{"formula": "Ga2Al5Sb7", "sg": "R3m", "case": "+1% biaxial strain in the (0001) plane", "xc": "DFT (PBEsol)", "calculated minimum vertical band gap [eV]": 0.394}
{"formula": "monoclinic Li₄CdN₂", "sg": "#12", "case": "biaxial ε∥ = -1.2%, (0001) plane", "xc": "PBE0-1/3", "calculated minimum vertical band gap [eV]": 3.652, "median of the energy distribution of optical transitions [eV]": 6.403}
{"formula": "C6H6IP", "sg": "P21/m", "case": "-1.6% uniaxial strain along [010]", "xc": "HSE03", "calculated minimum vertical band gap [eV]": 3.621}
{"formula": "C16H6S6", "sg": "C2/c", "case": "at 3 GPa", "xc": "optB88-vdW", "calculated minimum vertical band gap [eV]": 1.514}
{"formula": "monoclinic Cd₄Zn₂S₃Te₃", "sg": "#8", "case": "biaxial ε∥ = -1%, (001) plane", "xc": "GW (G0W0 from r²SCAN)", "calculated minimum vertical band gap [eV]": 1.131}
{"formula": "rhombohedral Au₃TaS₃Te", "sg": "#160", "xc": "HSE06 hybrid DFT", "calculated minimum vertical band gap [eV]": 2.244, "hole effective mass mh* harmonically averaged over directions [m₀]": 0.471}
{"formula": "monoclinic RuO₄ (ruthenium tetraoxide)", "sg": "#15", "case": "pressurized to 3 GPa", "xc": "GW (G0W0 from r²SCAN)", "calculated minimum vertical band gap [eV]": 4.977}
{"formula": "Zn7S5SeTe", "sg": "R3m", "case": "+0.5% uniaxial strain along [0001]", "xc": "HSE06 hybrid DFT", "calculated minimum vertical band gap [eV]": 1.162, "strain energy Es [meV/atom]": 0.183, "uniaxial normal stress (compression negative) [GPa]": 0.575}
{"formula": "triclinic CuAgCdSnSe₂Te₂", "sg": "#1", "xc": "HSE06 hybrid DFT", "calculated minimum vertical band gap [eV]": 0.599}
{"formula": "tetragonal Sc₃O₄Br", "sg": "#123", "case": "in the Lu₃O₄Br lattice", "xc": "PBE0-1/3", "calculated minimum vertical band gap [eV]": 5.093}
{"formula": "monoclinic PbSnSe₂", "sg": "#11", "xc": "evGW@r²SCAN", "calculated minimum vertical band gap [eV]": 0.923}
{"formula": "trigonal ordered Ga₀.₂₅Al₀.₇₅Sb₀.₂₅As₀.₇₅", "sg": "#156", "case": "biaxial ε∥ = +1.2%, (0001) plane", "xc": "HLE17", "calculated minimum vertical band gap [eV]": 0.272}
{"formula": "trigonal CaBeNH", "sg": "#156", "xc": "HSE06 hybrid DFT", "calculated minimum vertical band gap [eV]": 3.670, "VRH shear modulus G [GPa]": 52.17, "Hill-averaged Young's modulus [GPa]": 130.8, "C11 [GPa]": 182.0, "C12 [GPa]": 104.9, "C13 [GPa]": 47.92}
{"formula": "Mg4Nb2O9", "sg": "P63/m", "xc": "evGW0@PBEsol", "calculated minimum vertical band gap [eV]": 6.533}
{"formula": "orthorhombic ordered Mg₀.₅Zn₀.₅Se₀.₅Te₀.₅", "sg": "#25", "xc": "DFT (PBEsol)", "calculated minimum vertical band gap [eV]": 1.217}
{"formula": "trigonal InBN₂", "sg": "#156", "case": "in the GaBN₂ lattice", "xc": "GW (G0W0 from HSE06)", "calculated minimum vertical band gap [eV]": 3.108}
{"formula": "LaPtSbO6", "sg": "P312", "xc": "LAK", "calculated minimum vertical band gap [eV]": 2.983}
{"formula": "tetragonal CS₂ (carbon bisulfide)", "sg": "#136", "case": "pressurized to 4.5 GPa", "xc": "r²SCAN+D3(BJ)", "calculated minimum vertical band gap [eV]": 2.471}
{"formula": "trigonal MgPb₃Sn₂S₆", "sg": "#156", "xc": "HSE06 hybrid DFT", "calculated minimum vertical band gap [eV]": 0.502}
{"formula": "monoclinic PtS₂O₈", "sg": "#12", "xc": "HSE06 hybrid DFT", "calculated minimum vertical band gap [eV]": 3.719}
{"formula": "cubic ZnO₂ (zinc dioxide)", "sg": "#205", "case": "uniaxial strain ∥ [110]: +3%", "xc": "HSE06 hybrid DFT", "calculated minimum vertical band gap [eV]": 4.458, "median of the energy distribution of optical transitions [eV]": 11.83}
{"formula": "monoclinic NiPS₃ (nickel hexathiohypodiphosphate)", "sg": "#12", "case": "uniaxial strain ∥ [100]: +1%", "xc": "DFT-LDA", "calculated minimum vertical band gap [eV]": 0.488, "expt.": "unstrained NiPS3 (C2/m): band gap 1.6 eV"}
{"formula": "tetragonal MgCd₂S₂Se", "sg": "#107", "xc": "HSE06 hybrid DFT", "calculated minimum vertical band gap [eV]": 2.333}
{"formula": "rhombohedral SnGe₆Se₃Te₄", "sg": "#160", "xc": "rev-vdW-DF2", "calculated minimum vertical band gap [eV]": 0.416}
{"formula": "monoclinic ordered In₀.₅AlGa₀.₅AsBi", "sg": "#8", "case": "in the InAl₂GaAs₂Sb₂ lattice", "xc": "B3LYP", "calculated minimum vertical band gap [eV]": 0.710, "median of the energy distribution of optical transitions [eV]": 4.133}
{"formula": "tetragonal Cs₂SnCl₄I₂", "sg": "#139", "xc": "WC", "calculated minimum vertical band gap [eV]": 1.262}
{"formula": "Sn3PbTe4", "sg": "Pm-3m", "xc": "HSE06 hybrid DFT", "calculated minimum vertical band gap [eV]": 0.250}
{"formula": "Sr2LaNbO6", "sg": "C2/m", "xc": "GW (G0W0 from r²SCAN)", "calculated minimum vertical band gap [eV]": 5.086}
{"formula": "trigonal BaBe₂CdB₂O₆F₂", "sg": "#147", "case": "in the BaBe₂ZnB₂O₆F₂ lattice", "xc": "HSE06 hybrid DFT", "calculated minimum vertical band gap [eV]": 6.917}
{"formula": "InSiTe3", "sg": "C2/m", "xc": "AK13", "calculated minimum vertical band gap [eV]": 1.244}
{"formula": "tetragonal ordered Al₂Sn₀.₅Ge₀.₅Te", "sg": "#82", "case": "uniaxial strain ∥ [110]: -2.4%", "xc": "r2SCAN meta-GGA", "calculated minimum vertical band gap [eV]": 1.105}
{"formula": "tetragonal BaCu₂S₂", "sg": "#139", "case": "uniaxial strain ∥ [110]: -0.75%", "xc": "PBE0", "calculated minimum vertical band gap [eV]": 1.608, "expt.": "unstrained BaCu2S2 (α, Pnma): band gap 2.3 eV"}